First-principles data

## WVS3Te (space group P3m1)
SCAN+rVV10 results
density of states N(E) averaged over approximately E_F ± 0.2 eV: 0.125 states/eV per atom
spin polarization near the Fermi level: -53.19 %
maximum local spin moment: 0.904 Bohr magnetons

## HfNb2C3 (space group P-3m1)
MS1 results
volume per atom: 14 Å³ per atom

## ordered Ga0.25Al0.75P0.75As0.25 (space group Pmm2)
PBEsol results
remark: without LO-TO splitting
maximum zone-center phonon frequency (no LO-TO splitting): 453 cm-1

## Na4AuI2Cl (space group P2/m)
r2SCAN results
static ε_r: 8

## Co2Si (space group Fm-3m)
SCAN results
remark: doubtful
magnetization M: 0.0 Bohr magnetons per atom

## ZrNbNiSi3 (space group Amm2)
PBEsol results
Debye temperature from elastic wave velocities: 475.3 K

## BaNiGe (space group Pnma)
SevenNet-0 (machine-learned potential) results
volume per atom: 26 Å³ per atom
lab value: volume 25.03 Å³/atom (293 K, diffraction)

## CuPbGeAs3 (space group P1)
BEEF-vdW results
density of states N(E) averaged over approximately E_F ± 0.4 eV: 0.207 states/eV per atom

## SrGe2Br5Cl (space group Cm)
rVV10 results
remark: doubtful: the cell and its end members may not have kept one structure
SrGe2Br6–SrGe2Cl6 mixing energy (C2/m endmembers as reference): 5.519 meV atom⁻¹

## AgCuV2O4 (space group P-6m2)
PBEsol results
v_t (polycrystal): 2.639 km s⁻¹
Debye temperature from elastic wave velocities: 394.7 K

## BaMg3SnN4 (space group Cm)
PBEsol results
minimum optical phonon frequency ω_min at the Γ point (imaginary modes negative): 65.74 cm-1

## CsScO2 (space group P6_3/mmc)
MACE-MPA-0 (machine-learned potential) results
volume per atom: 17 Å³ per atom

## Ti2RuSi2 (space group Immm), (001) in-plane biaxial strain of -0.8%
PBEsol results
minimum optical phonon frequency ω_min at the Γ point (imaginary modes negative): 148.5 cm-1

## CaLaAsSe (space group R3m)
r2SCAN results
hole effective mass (harmonic mean over directions): 0.681 mₑ

## BaIrSiO6 (space group P312)
HSE12s results
remark: doubtful
theoretical energy band gap: 1.3 eV

## NbB (space group P2_1/m)
rev-vdW-DF2 results
volume per atom: 11 Å³ per atom
lab value: NbB (Cmcm): volume 11.39 Å³/atom (diffraction)